Crystal, Space group, System, Theory, Remark, Result, measured
Cr2MnO5(1 1 0) surface, "Cmcm, No. 63", -, r²SCAN+rVV10, -, work function 5.28 eV, -
Ba4Sb2O9, P63/m, -, r²SCAN, -, calculated least direct gap 3.98 eV, -
As2CsIr2Pr3Ru6Si6, "P-4m2, No. 115", -, r²SCAN, -, shear modulus 60 GPa; Young's modulus 149 GPa, -
Cu2In3Mn2(1 0 1) surface, "Pnma, No. 62", -, r²SCAN, -, surface energy 0.96 J/m2, -
Ti3C, R-3m, (0001) surface, PBEsol, -, work function 4.63 eV, -
Bi2NiPb, "Pnma, No. 62", -, PBEsol, -, bulk modulus 44 GPa, -
AsB2P, "P-4m2, No. 115", -, HSE06, -, calculated least direct gap 1.99 eV; calculated band gap with spin-orbit coupling 1.74 eV, -
antifluorite dimagnesium germanide, -, -, SCAN, -, net moment 0.00 μB/atom, -
B2Ga2Mn5, "Cmce, No. 64", -, r²SCAN, -, net moment 0.00 μB/atom, -
LiPrO2, P21/c, -, r²SCAN, -, energy of formation -2.97 eV/atom, -
Hf2IrMn(0 0 1) surface, "Amm2, No. 38", -, r²SCAN, -, surface energy 1.66 J/m2, -
O5RbSc3, "Pnma, No. 62", -, r²SCAN, -, calculated least direct gap 4.43 eV, -
Al2LaO12Sr3Ta2, "P-4m2, No. 115", neutral missing O atom (VO), r²SCAN with the RPA's correction, -, energy of a vacancy of O with the RPA's correction 6.05 eV, -
K4Mg3Rb2Se6Si3Te6, "P-421m, No. 113", -, r²SCAN+rVV10, -, density 4.00 g/cm³; energy above competing phases 12 meV/atom; cohesive energy 3.39 eV/atom, -
AlCdF6Li, "P6322, No. 182", -, "a hybrid's calculation of manganese's light (HSE06 ΔSCF on r²SCAN+U's structure, scaled to measurement)", -, energy of Mn²⁺'s emission 2.48 eV, -
HfK2MgTe4, "P2/m, No. 10", -, r²SCAN+rVV10, -, energy of formation -1.14 eV/atom, -
Laves phase CsBi2, Fd-3m, -, r²SCAN+rVV10, -, volume 38.1 Å³/atom, -
NScTi, "R-3m, No. 166", -, r²SCAN, -, calculated band gap 0.00 eV, -
beta-sodium metagallate, -, -, r²SCAN, -, density 3.95 g/cm³; energy above competing phases -118 meV/atom; cohesive energy 4.46 eV/atom, density = 3.91 g/cm³ (β-NaFeO2 type)
BaO9Si4, "Ama2, No. 40", -, r²SCAN, -, volume 14.8 Å³/atom, -
Hf3Pt, Pm-3n, (221) surface, r²SCAN, -, surface energy 1.89 J/m2, -
La2Th2TiN5, Immm, -, r²SCAN, -, mean surface energy of the equilibrium shape 0.86 J/m²; share of the equilibrium shape on its main form of face 50 %; flatness of the equilibrium shape 1.85; elongation of the equilibrium shape 1.08; sphericity of the equilibrium shape 0.79; formation energy of a 5 nm particle -1.541 eV per atom, -
LiO6TaTe, "P42nm, No. 102", -, r²SCAN, -, electronic permittivity by r2SCAN 4.28, -
Cu2LaSi3Sr2Zn(3 0 2) surface, "Cmcm, No. 63", -, LDA, -, work function 3.62 eV, -
ThMo6Se3S5, R3, neutral Se vacancy, r²SCAN+rVV10, -, change of the net moment by a vacancy 0.00 μB, -
Ag8Ga7MnO8S8, "P1, No. 1", -, r²SCAN, the magnetic order is undecided, net moment 0.12 μB/atom, -
silver gallate, "Pna21, No. 33", -, HSE06, -, calculated band gap 1.86 eV, band gap = 2.1 eV (β)
Rh2InGa, P4/mmm, interstitial H, revTPSS, in a cell of 16 atoms, binding energy of one added H atom -1.02 eV; volume that one added H atom takes up 3.4 Å³, -
Lu3O24PV8, "P1, No. 1", -, HSE06, -, energy of formation -2.69 eV/atom, -
rutile CrO2, P42/mnm, -, PBEsol, -, density 5.01 g/cm³; energy above competing phases -29 meV/atom; states at Fermi level 0.25 per eV per atom, density = 4.83 g/cm³ (rutile)
orthorhombic SiAs2, Pbam, -, HSE06, -, calculated least direct gap 1.82 eV; calculated band gap with spin-orbit coupling 1.73 eV, -
NaHf8Cu4Si8P4Te2Se2Cl, I4/mmm, -, r²SCAN+rVV10, -, density 7.93 g/cm³; energy above competing phases 35 meV/atom; cohesive energy 5.42 eV/atom; states at Fermi level 0.14 per eV per atom, -